MgAu₂F₈ [C2/m]; LDA; calculated direct band gap: 1.355 eV
c-boron nitride, +3.6% uniaxial strain parallel to [111]; LMBJ; calculated direct band gap: 9.116 eV; vs measured: BN (hexagonal (layered), P63/mmc): smallest direct gap = 6.42 eV (film, 300 K, photocurrent excitation spectroscopy)
SrCuYSe3 [P21/m], on the lattice of SrCuBiSe3; GGA-PBEsol; calculated direct band gap: 0.611 eV
cadmium diarsenide [Pna2₁]; HSE06; calculated direct band gap: 1.619 eV
ordered Hg₀.₅Cd₀.₅S₀.₅Se₀.₅ [Pmm2]; r²SCAN; calculated direct band gap: 0.311 eV
calcium fluorotitanate [Fm3̄m], +2% uniaxial strain parallel to [110]; WC; calculated direct band gap: 4.859 eV
La2ZnNiO6 [R-3]; HSE06; calculated direct band gap: 2.769 eV
ZrSnPtS₆ [P3m1], shear strain of +0.75% between the [11̄00] and [0001] directions; HSE06+D3(BJ); calculated direct band gap: 1.846 eV; elastic strain energy: 0.066 meV/atom; shear stress τ: 0.138 GPa
GaCl₂I [C2/m], external pressure of 1.5 GPa; HSE06+D3; calculated direct band gap: 4.156 eV
strontium molybdate(VI) [P4/nbm]; DD-r2SCANH; calculated direct band gap: 5.923 eV
magnesium metasilicate post-perovskite [Cmcm], -1% uniaxial strain parallel to [010]; SCAN+rVV10; calculated direct band gap: 6.119 eV; vs measured: unstrained MgSiO3 (enstatite, Pbca): band gap = 8.8 eV (300 K, normal-incidence specular reflectance)
tetragonal copper cadmium germanium selenide; HSE06; calculated direct band gap: 0.955 eV; vs measured: band gap = 1.29 eV (300 K)
germanium carbide [P6̄m2], ε_biax = -3% in the (0001) plane; GFN1-xTB (tight binding); calculated direct band gap: 1.642 eV
Cd₂MgHg₂ZnS₆ [Cm], (001) biaxial strain, ε∥ = -3%, ε⊥ = 0; r²SCAN; calculated direct band gap: 1.357 eV
LiIrO₂ [R3̄m]; r²SCAN; calculated direct band gap: 2.234 eV
SnSi5 [P3m1], +3% biaxial strain in the (0001) plane; GGA-PBEsol (remark: doubtful: the gap is so narrow that the bands may be crossed or inverted); calculated direct band gap: 0.153 eV